At the r2SCAN meta-GGA level, Ag₃PS₄ [P-43n] shows an atomic volume of 20.8 Å3/atom. Measurements on Ag3PS4 (Pmn21) find a volume of 21.32 Å³/atom (diffraction).
According to r2SCAN+U and HSE06, KMnCl3 [Pnma] has a high-frequency dielectric constant of 2.95, an ionic permittivity of 6.10, an index of refraction (n) of 1.72, a birefringence magnitude of 0.006, a normal-incidence reflectance below the band gap of 0.070 and an electronic polarisability of 11.7 Å³ per formula unit.
At the r2SCAN+rVV10 level, Er₂MgSe₄ [Fd-3m] (at 600 K) shows a cutoff frequency for 50% of the phonon heat transport of 28 cm-1 and a cutoff frequency for 90% of the phonon heat transport of 79 cm-1.
According to r2SCAN meta-GGA, SrZn₂Ti₂O₇ [Imm2] (at 300 K) has a cutoff frequency for 50% of the phonon heat transport of 61 cm-1 and a cutoff frequency for 90% of the phonon heat transport of 210 cm-1.
At the r2SCAN+rVV10 level, CuSbTe₂ [Pnma] (at 300 K) shows a κ_lat of 1.5 W/(m·K), a lattice thermal conductivity κ_pure of isotopically pure material of 1.5 W/(m·K), a κph with boundary scattering for 100 nm grains of 1.0 W/(m·K), a thermal diffusivity α (lattice only) of 1.0 mm²/s, a heat capacity at constant volume (Cv) of 1.41 MJ/(m³ K) and a heat-capacity-weighted anharmonic phonon linewidth as a percentage of frequency of 2.7. As measured, CuSbTe2 (phase not stated) has a thermal conductivity of 1.34 W/(m K).
At the r2SCAN meta-GGA level, double perovskite LiNd₂OsO₆ shows a formation energy of -2.67 eV per atom.
At the r2SCAN meta-GGA level, MnAl₂Se₃S [P1] (remark: without LO-TO splitting) shows an ω_max(Γ) of 414 cm-1.
At the r2SCAN+rVV10 and r2SCAN level, WMo₃Se₈ [P-6m2] shows a frequency of the strongest IR mode of 287 cm-1, an integrated intensity of the strongest infrared absorption band of 256 km/mol, a sum of infrared (IR) band intensities of 316 km/mol and a highest longitudinal-optic (LO) polar mode frequency of 355 cm-1.